Calculated properties

1. AlBiO3 (No. 140): HSEsol theoretical band gap 2.55 eV
2. Cu6AlSn (Pmm2), +1.5% uniaxial strain along [001]: PBEsol theoretical band gap 0.00 eV
3. rock-salt LiCl (Fm-3m): PBEsol theoretical band gap 6.35 eV; vs lab value: band gap 9.5 eV (rock-salt, approximate)
4. InAuLi2 (No. 216): LDA theoretical band gap 0.00 eV
5. CaK2C2O6 (No. 166), +1.5% uniaxial strain along [1-100]: HSE06@PBE theoretical band gap 6.42 eV
6. Ru3ZrC (No. 221), at 4 GPa: PBEsol theoretical band gap 0.00 eV
7. tetragonal TiPbO3 (No. 99): r2SCANh theoretical band gap 3.05 eV
8. fluorite HfO2: HSE06 theoretical band gap 5.50 eV; vs lab value: HfO2 (phase not stated): band gap 6.07 eV
9. 2H-CuGaO2 (P63/mmc), +0.8% biaxial strain in the (0001) plane: GLLB-SC theoretical band gap 1.82 eV; vs lab value: unstrained CuGaO2 (delafossite): optical gap 3.6 eV (direct absorption edge)
10. GaS (No. 160): HSE06@PBE theoretical band gap 2.22 eV; vs lab value: GaS (3-layer polytype, R3m): band gap 2.53 eV (nanostructure, optical)
11. ordered Sn0.5Si0.5O2 (No. 65): PBE theoretical band gap 2.17 eV
12. HfTiN2 (P4/mmm), at 10 GPa: PBEsol theoretical band gap 0.00 eV